Simulation summary

When Na5GaGe2 (space group Ibam) is calculated with r²SCAN, the cell volume per atom is 22.1 Å3/atom.
When ScTa5C5 (space group C2/m) is calculated with r²SCAN, the cell volume per atom is 12.1 Å3/atom.
When SmIO5 (space group C2/c) is calculated with HSE06, the cell volume per atom is 14.2 Å3/atom.
Measurements on YbBr2 (Pnnm) find a volume of 33.46 Å³/atom (diffraction). We ran r²SCAN on YbBr2 (space group Pnnm) and found that its cell volume per atom is 32.8 Å3/atom.
When Tb4C2N (space group C2/m) is calculated with r²SCAN, the cell volume per atom is 18.8 Å3/atom.
Measurements on BaZnCl4 (Pbcn) find a volume of 28.37 Å³/atom (diffraction). When BaZnCl4 (space group Pbcn) is calculated with r²SCAN, the cell volume per atom is 28.7 Å3/atom.
When Ba4BiInO8 (space group Cmmm) is calculated with HSE06, the cell volume per atom is 17.1 Å3/atom.
When SrGeN (space group P4/nmm) is calculated with r2SCAN+rVV10, the cell volume per atom is 18.3 Å3/atom.
When Ta5W (space group C2/m) is calculated with revTPSS, the cell volume per atom is 17.3 Å3/atom.
When Sr2Ni3Si2 (space group Pmma) is calculated with r²SCAN, the cell volume per atom is 19.0 Å3/atom.
We ran r²SCAN on Ti5H (space group Cmmm) and found that its cell volume per atom is 14.8 Å3/atom.
When WC-type hafnium monosulfide (space group P-6m2) is calculated with r2SCAN+rVV10, the cell volume per atom is 17.0 Å3/atom.
Experiment gives K4SnO4 (P-1) a volume of 19.83 Å³/atom (diffraction). We ran r²SCAN on potassium orthostannate (K4SnO4) (space group P-1) and found that its cell volume per atom is 20.0 Å3/atom.
We ran r²SCAN on K2Mg2Si2O7 (space group P-31m) and found that its cell volume per atom is 11.3 Å3/atom.
We ran r2SCAN+rVV10 on Zn5Se4S (space group R3m) and found that its cell volume per atom is 21.8 Å3/atom.
We ran r²SCAN on antifluorite dimagnesium germanide (space group Fm-3m) and found that its cell volume per atom is 21.5 Å3/atom.